First-principles data

Task: estimate the r2SCAN result for LiTiFeH6 (F-43m).
Answer: highest magnetic moment on any atom 0.70 μ_B, J_s 0.20 T and energy change from FM to the most stable non-FM ordering 60 meV per magnetic atom

Task: estimate the r2SCAN+U+rVV10 result for FeTiO3Br (Pmm2).
Answer: highest magnetic moment on any atom 3.80 μ_B, J_s 0.00 T and energy change from FM to the most stable non-FM ordering -113 meV per magnetic atom

Experimentally, Cu2O(SO4) (C2/m) has an ordered moment of 0.86 μB (monoclinic dolerophanite, for Cu, 1.5 K, neutron powder diffraction).
Task: estimate the r2SCAN+rVV10 result for copper oxysulfate (Cu2O(SO4)) (C2/m).
Answer: highest magnetic moment on any atom 0.64 μ_B

Task: estimate the r2SCAN+rVV10 result for KCo2ScS4 (P-3m1).
Answer: highest magnetic moment on any atom 2.27 μ_B, J_s 0.00 T and energy change from FM to the most stable non-FM ordering -93 meV per magnetic atom

Experiment gives LiFeO2 (tetragonal, I41/amd) an ordered moment of 4.5 μB (for Fe, 77 K).
Q: What does r2SCAN+U give for lithium iron(III) oxide (LiFeO2) (I-42d)?
A: The highest magnetic moment on any atom is 3.70 μ_B, the J_s is 0.00 T and the energy change from FM to the most stable non-FM ordering is -277 meV per magnetic atom.

In experiments on MnO (Fm-3m), the ordered moment is 4.58 μB (for Mn).
Task: estimate the r2SCAN+U result for MnO (R-3m).
Answer: highest magnetic moment on any atom 4.24 μ_B, J_s 0.00 T and energy change from FM to the most stable non-FM ordering -93 meV per magnetic atom

Task: estimate the PBE result for CeNi2Al5 (Immm).
Answer: highest magnetic moment on any atom 0.59 μ_B, J_s 0.00 T, unsigned degree of spin polarisation at E_F 0.0 % and energy change from FM to the most stable non-FM ordering -2 meV per magnetic atom

Q: What does r2SCAN+U give for Cs2FeO(PO4) (Ama2)?
A: The highest magnetic moment on any atom is 3.67 μ_B, the J_s is 0.00 T and the energy change from FM to the most stable non-FM ordering is -218 meV per magnetic atom.

Task: estimate the r2SCAN+U result for CsCoVF6 (Imma).
Answer: highest magnetic moment on any atom 2.63 μ_B, J_s 0.08 T and energy change from FM to the most stable non-FM ordering -8 meV per magnetic atom

Q: What does r2SCAN+rVV10 give for K2TcBr6 (P21/c)?
A: The highest magnetic moment on any atom is 2.21 μ_B, the J_s is 0.00 T and the energy change from FM to the most stable non-FM ordering is -10 meV per magnetic atom.

Q: What does r2SCAN give for CeMg5As4 (P-3m1)?
A: The highest magnetic moment on any atom is 1.07 μ_B and the unsigned degree of spin polarisation at E_F is 0.0 %.

Q: What does r2SCAN give for Sr2InTcO6 (P4/m)?
A: The highest magnetic moment on any atom is 1.02 μ_B and the J_s is 0.00 T.

Q: What does r2SCAN give for NaV3(BO3)2(CO3)2 (P-1)?
A: The highest magnetic moment on any atom is 1.65 μ_B, the J_s is 0.37 T and the energy change from FM to the most stable non-FM ordering is 5.3 meV per magnetic atom.

Task: estimate the r2SCAN+U+rVV10 result for Rb2CrGeCl6 (I4/mmm) (remark: the magnetic order is undecided).
Answer: highest magnetic moment on any atom 3.45 μ_B, J_s 0.00 T and energy change from FM to the most stable non-FM ordering 0.0 meV per magnetic atom

Task: estimate the r2SCAN result for GdPt4Hg (F-43m) (remark: the magnetic order is undecided).
Answer: highest magnetic moment on any atom 7.03 μ_B, J_s 0.74 T, unsigned degree of spin polarisation at E_F 7 % and energy change from FM to the most stable non-FM ordering 3 meV per magnetic atom

Task: estimate the r2SCAN+U result for CsCrF3 (P3121).
Answer: highest magnetic moment on any atom 3.09 μ_B, J_s 0.56 T and energy change from FM to the most stable non-FM ordering 8 meV per magnetic atom

Q: What does r2SCAN give for Ba2CuSbO6 (Fm-3m)?
A: The highest magnetic moment on any atom is 0.90 μ_B, the J_s is 0.00 T, the unsigned degree of spin polarisation at E_F is 0.0 % and the energy change from FM to the most stable non-FM ordering is -74.9 meV per magnetic atom.

Q: What does r2SCAN+U give for NaGdTiGeO6 (Pc) (remark: the magnetic order is undecided)?
A: The highest magnetic moment on any atom is 6.87 μ_B, the J_s is 0.76 T and the energy change from FM to the most stable non-FM ordering is 0.0 meV per magnetic atom.

Q: What does r2SCAN give for Ba3Mn2Ni4P6 (I4/mmm)?
A: The highest magnetic moment on any atom is 3.62 μ_B, the J_s is 0.00 T, the unsigned degree of spin polarisation at E_F is 0.0 % and the energy change from FM to the most stable non-FM ordering is -510 meV per magnetic atom.

Task: estimate the r2SCAN result for CaFeAs2 (P-1).
Answer: highest magnetic moment on any atom 2.92 μ_B, J_s 0.00 T, unsigned degree of spin polarisation at E_F 0.0 % and energy change from FM to the most stable non-FM ordering -221 meV per magnetic atom

Q: What does r2SCAN+U+rVV10 give for MnSbF8 (Cmcm)?
A: The highest magnetic moment on any atom is 3.35 μ_B, the J_s is 0.00 T and the energy change from FM to the most stable non-FM ordering is -28 meV per magnetic atom.

Task: estimate the r2SCAN result for Cu3CoGe4O12 (Im-3).
Answer: highest magnetic moment on any atom 2.68 μ_B, J_s 0.38 T and energy change from FM to the most stable non-FM ordering 2 meV per magnetic atom

Task: estimate the r2SCAN+rVV10 result for LiFeS2 (Pna21).
Answer: highest magnetic moment on any atom 3.44 μ_B, J_s 0.00 T and energy change from FM to the most stable non-FM ordering -489.5 meV per magnetic atom

Q: What does PBE give for Cs5Ag2F8 (Immm)?
A: The highest magnetic moment on any atom is 0.49 μ_B, the J_s is 0.03 T and the energy change from FM to the most stable non-FM ordering is 0.0 meV per magnetic atom.